Computed values

lithium calcium aluminum nitride LiCaAlN2 in P2_1/c, No. 14 by r2SCAN => shear modulus 97 GPa, Young's modulus 228 GPa
RaSbO2I in Cmcm, No. 63 by r2SCAN+rVV10 => shear modulus 16 GPa, Young's modulus 43 GPa
intermetallic La3RhPd in R3, No. 146 by r2SCAN => shear modulus 7 GPa, Young's modulus 21 GPa
calcium palladium boride Ca3Pd7B2 in R-3m, No. 166 by r2SCAN => shear modulus 48 GPa, Young's modulus 126 GPa
iron oxychloride (FeOCl) in Pmmn, No. 59 by r2SCAN+U+rVV10 => shear modulus 28 GPa, Young's modulus 70 GPa
lithium titanium vanadium oxide LiTiVO4 in Imma, No. 74 by r2SCAN+U => shear modulus 72 GPa, Young's modulus 183 GPa
zirconium sulfide Zr2S in Pnnm, No. 58 by PBEsol => shear modulus 75 GPa, Young's modulus 191 GPa
BaGdCuTe3 in Cmcm by r2SCAN => shear modulus 17 GPa, Young's modulus 44 GPa
scandium magnesium hydride Sc2MgH2 in I4/mmm, No. 139 by r2SCAN => shear modulus 47 GPa, Young's modulus 114 GPa
MgAl2O4 spinel in Fd-3m by r2SCAN => shear modulus 107 GPa, Young's modulus 272 GPa [measured: shear modulus = 107.8 GPa (293 K, resonant sphere technique), Young's modulus = 238 GPa (spinel, ceramic, 298 K)]
strontium copper tellurate (Sr2CuTeO6) in I4/m, No. 87 by r2SCAN+U => shear modulus 55 GPa, Young's modulus 146 GPa
intermetallic Rh2Sn in Pnma, No. 62 by r2SCAN => shear modulus 67 GPa, Young's modulus 181 GPa
nickel palladium silicide Ni3PdSi4 in P2_1/m, No. 11 by r2SCAN => shear modulus 81 GPa, Young's modulus 211 GPa
hafnium vanadium oxide HfVO4 in P2/c, No. 13 by r2SCAN+U => shear modulus 104 GPa, Young's modulus 273 GPa
intermetallic Zr2Zn2Al in P4/mbm, No. 127 by r2SCAN => shear modulus 63 GPa, Young's modulus 161 GPa
cobalt nickel silicide CoNi3Si4 in P2_1/m, No. 11 by r2SCAN => shear modulus 90 GPa, Young's modulus 233 GPa
PbCl2-type BaBrCl in Pnma by r2SCAN+rVV10 => shear modulus 7 GPa, Young's modulus 20 GPa
intermetallic BaSn in Cmcm, No. 63 by r2SCAN => shear modulus 18 GPa, Young's modulus 45 GPa
defect chalcopyrite CdGa2Se4 in I-4 by r2SCAN+rVV10 => shear modulus 21 GPa, Young's modulus 55 GPa
Mn3Fe13 in Amm2 by r2SCAN => shear modulus 64 GPa, Young's modulus 165 GPa
α-gallium oxide by r2SCAN => shear modulus 104 GPa, Young's modulus 271 GPa [measured: Ga2O3 (R-3c): Young's modulus = 283.4 GPa (film, (0001) face, nanoindentation); Ga2O3 (β, C2/m): shear modulus = 88 GPa (single crystal)]
C6H10S in C2/c, No. 15 by r2SCAN+D4 => shear modulus 4 GPa, Young's modulus 10 GPa
intermetallic V3W2 in P4_2/mnm, No. 136 by r2SCAN => shear modulus 94 GPa, Young's modulus 251 GPa
intermetallic Au2RhSn in P4/mmm, No. 123 by r2SCAN => shear modulus 29.4 GPa, Young's modulus 83.2 GPa
HfZrCN in R3m, No. 160 by r2SCAN => shear modulus 189 GPa, Young's modulus 455 GPa
Gd2S3-type scandium oxide by r2SCAN => shear modulus 82 GPa, Young's modulus 213 GPa [measured: Sc2O3 (Ia-3): Young's modulus = 229 GPa (powder, sonic resonance); Sc2O3 (cubic, Ia-3): shear modulus = 90 GPa (293 K)]
intermetallic TaAu4 in I4/m, No. 87 by r2SCAN => shear modulus 25 GPa, Young's modulus 72 GPa
Ni5(SeO3)4Br2 in P-1, No. 2 by r2SCAN+U => shear modulus 30 GPa, Young's modulus 78 GPa
potassium hexafluoroaluminate (K3AlF6) in Fm-3m, No. 225 by r2SCAN => shear modulus 14 GPa, Young's modulus 38 GPa
Rb2Sb4S7 in P-1, No. 2 by r2SCAN+rVV10 => shear modulus 7 GPa, Young's modulus 18 GPa
sodium strontium aluminum phosphide NaSr2AlP3 in C2/m, No. 12 by r2SCAN => shear modulus 33 GPa, Young's modulus 81 GPa
Ag2MgSiSe2S2 in C2, No. 5 by r2SCAN => shear modulus 16 GPa, Young's modulus 45 GPa